DFT results

PBE run on Hg3SSeTe in P3m1 (remark: without LO-TO splitting) finished: top optical phonon = 227 cm-1
PBE+D3(BJ)+U run on MgZnO2 in Pmc21, -2% uniaxial strain along [100] finished: theoretical band gap = 2.68 eV; vs experiment: MgZnO2 (alloy, P63mc): band gap = 4.5 eV (film)
PBE0@PBE run on CdBa2O3 in C2/c, keeping the Ba2ZnO3 lattice finished: theoretical smallest direct gap = 4.551 eV
MACE-MPA-0 (machine-learned potential) run on Co7Fe in Cmm2, -2% uniaxial strain parallel to [010] finished: volume = 10.9 Å³/atom
PBE run on Cr12Lu2As7 in Pm finished: net moment = 0.06 μB/atom
LDA run on ordered In0.5Ga0.5Se0.5Te0.5 in Cm, (100) plane strained biaxially by -1.5% finished: theoretical band gap = 0.32 eV
PET-OMat-S (machine-learned potential) run on NiBe12 in I4/mmm finished: lowest optical phonon at the zone centre (negative if imaginary) = 95.75 cm⁻¹
PBE run on δ′-NbN in P63/mmc finished: lattice constant a = 2.982 Å, lattice constant c = 5.567 Å, density = 8.282 g/cm³, mean distance to the nearest neighbour = 2.214 Å, shortest distance from Nb to its first shell of neighbours = 2.214 Å, longest distance from Nb to its first shell of neighbours = 2.214 Å; vs experiment: a = 2.968, c = 5.549 Å (δ', anti-NiAs type, 298 K); NbN (fcc, Fm-3m): density = 8.4 g/cm³ (298 K)